* BaCaMo2O8 (I-4): TASK (remark: doubtful) effective mass of electrons 3.74 m₀
* YWN3 (Cmcm), (001) surface, 6.0 Å film: r2SCAN+rVV10+SOC (remark: doubtful: it includes the strain energy of another functional's geometry) γ_surf 1.4 J/m^2
* Co₆BGe₂ (P-62m, #189), Si incorporated on the Ge sublattice, 1/6 substitution: r2SCAN meta-GGA density of states N(E) averaged over approximately EF ± 0.4 eV 0.799 states/eV per atom, degree of spin polarisation around EF -70.14 %, net spin magnetic moment per cell 21.92 μ_B, largest single-site spin moment (m_max) 1.346 μ_B
* Sc₂SbS (R3m, #160), neutral S vacancy defect, 28-atom cell, chemical potentials of the pure elements: DFT (PBEsol) E_form 4.7 eV
* InAlBP3 (P3m1), (11-20) surface, 5.6 Å film: PET-OMAD-S (machine-learned potential) γ_surf 0.5 J/m^2
* ordered LaP₀.₅As₀.₅ (R-3m, #166): DFT (PBEsol) formation enthalpy -1.5 eV atom⁻¹
* ordered GaAs₀.₂₅Sb₀.₇₅ (P-4m2, #115), Al incorporated on the Ga sublattice (next to 2 As and 2 Sb), 1/16 substitution: r2SCAN+rVV10 calculated maximum bandgap in the neighbourhood of the Fermi energy 0.442 eV, calculated HOMO-LUMO gap 0.442 eV [experiment: undoped GaAs0.25Sb0.75 (alloy, F-43m): band gap 0.68 eV (polycrystal, 300 K, optical)]
* ε-InSe (P-6m2, #187): GLLB-SC calculated VBM–CBM gap 1.0 eV [experiment: band gap 1.31 eV (4 K, near-band-edge photoluminescence peak)]